{"compound": "Ni3B2MnO8", "space_group": "Pmc21", "method": "PBE+U", "calculated gap between occupied and unoccupied bands at the sampled k-points (may overestimate the band gap, reported as 0 below 0.1 eV) [eV]": 0.16}
{"compound": "ordered Sn0.75Si0.25O2", "space_group": "C2/m", "system": "+1% biaxial strain parallel to (001)", "method": "PET-OMAD-S (machine-learned potential)", "strain energy E_s [meV per atom]": 2.044, "average in-plane stress (σ_xx + σ_yy)/2 (tensile > 0) [GPa]": 2.952}
{"compound": "CdSbScS4", "space_group": "I-4", "method": "GGA-PBEsol", "formation energy per atom [eV atom⁻¹]": -0.70}
{"compound": "TiNbN2", "space_group": "P-6m2", "method": "r²SCAN", "average DOS within approximately ±0.2 eV of the Fermi level [states/eV per atom]": 0.454, "average band velocity magnitude at E_F [10⁵ m/s]": 3.711}
{"compound": "ordered K0.5Li0.5Te", "space_group": "P63/mmc", "system": "at 1.5 GPa", "method": "PBE+D4", "calculated bandgap [eV]": 0.00}
{"compound": "hexagonal La2O3", "space_group": "P-3m1", "system": "-1.6% biaxial strain parallel to (0001)", "method": "GGA-PBEsol", "electron effective mass [m0]": 1.27}
{"compound": "AlB2-type YB2", "system": "ε_[11-20] = -1%, uniaxial", "method": "GGA-PBEsol", "cell volume per atom [Å³ per atom]": 11.7, "expt.": "unstrained YB2 (P6/mmm): volume = 12.12 Å³/atom (diffraction)"}
{"compound": "InAl2P3", "space_group": "P3m1", "system": "uniaxially strained by +2% along [1-100], zero transverse strain", "method": "GW (G0W0@PBE)", "calculated direct gap E_g,dir [eV]": 2.248}
{"compound": "AgAu2Sn", "space_group": "F-43m", "method": "r²SCAN", "average DOS within approximately ±0.2 eV of the Fermi level [states/eV per atom]": 0.264, "average band velocity magnitude at E_F [10⁵ m/s]": 9.894}
{"compound": "SnSi6C3", "space_group": "Cm", "system": "sheared by +5.4% between the [100] and [010] axes", "method": "GGA-PBEsol", "average DOS within approximately ±0.2 eV of the Fermi level [states/eV per atom]": 0.223, "strain energy E_s [meV per atom]": 6.143, "shear stress [GPa]": 2.717}
{"compound": "Nb2Se5", "space_group": "Pmm2", "method": "MACE-MPA-0 (machine-learned potential)", "remark": "without LO-TO splitting", "top zone-centre optical mode [cm-1]": 215}
{"compound": "β′-MgAg", "system": "at 6 GPa", "method": "GGA-PBEsol", "cell volume per atom [Å³ per atom]": 16.5, "expt.": "MgAg (Pm-3m) at ambient pressure: volume = 16.85 Å³/atom (diffraction)"}
{"compound": "TaSbO5", "space_group": "I4mm", "system": "at 8 GPa", "method": "GGA-PBEsol", "calculated bandgap [eV]": 2.06}
{"compound": "VTaNb2N4", "space_group": "P4/mmm", "method": "SevenNet-0 (machine-learned potential)", "remark": "without LO-TO splitting", "top zone-centre optical mode [cm-1]": 477}
{"compound": "Hf2ZrTiN4", "space_group": "Cm", "method": "PET-OMAD-S (machine-learned potential)", "bulk modulus B_0 [GPa]": 239}
{"compound": "PbSrHf2O6", "space_group": "Pmm2", "method": "MACE-MPA-0 (machine-learned potential)", "bulk modulus B_0 [GPa]": 149}
{"compound": "GdLaPd4", "space_group": "F-43m", "method": "LDA", "net magnetic moment μ [μB per atom]": 1.16}
{"compound": "ordered In0.375Ga0.625Se", "system": "freestanding sheet, biaxial strain ε_∥ = +2%", "method": "r2SCAN+D3(BJ)", "ionization potential [eV]": 5.98}
{"compound": "Ag2SnF6", "space_group": "P-31m", "method": "GGA-PBE", "volumetric mass density [g/cc]": 5.061, "average nearest-neighbor distance [angstrom]": 2.119, "length of lattice vector a [angstrom]": 5.749, "lattice parameter c [angstrom]": 5.139, "⟨d_NN⟩ (Ag site, 6-fold coordination) [angstrom]": 2.504}
{"compound": "InAl7N8", "space_group": "P4/mmm", "system": "+3% biaxial strain in the (001) plane, other dimensions held", "method": "GGA-PBEsol", "remark": "doubtful", "electron effective mass [m0]": 0.46}
{"compound": "ZrTi3Si3Ge", "space_group": "Pm", "system": "+2.4% biaxial strain parallel to (001)", "method": "GGA-PBEsol", "calculated bandgap [eV]": 0.00}
{"compound": "low quartz (SiO2)", "method": "GW (G0W0@PBE)", "calculated bandgap [eV]": 8.83, "expt.": "band gap = 8.9 eV (α-quartz)"}
{"compound": "MnGeO3", "space_group": "R3c", "system": "-3.6% biaxial (0001) strain at constant perpendicular cell length", "method": "LDA", "net magnetic moment μ [μB per atom]": 0.00}
{"compound": "ordered Zr0.5Ti0.5Ge", "space_group": "P4/mmm", "method": "LDA", "remark": "without LO-TO splitting", "top zone-centre optical mode [cm-1]": 288}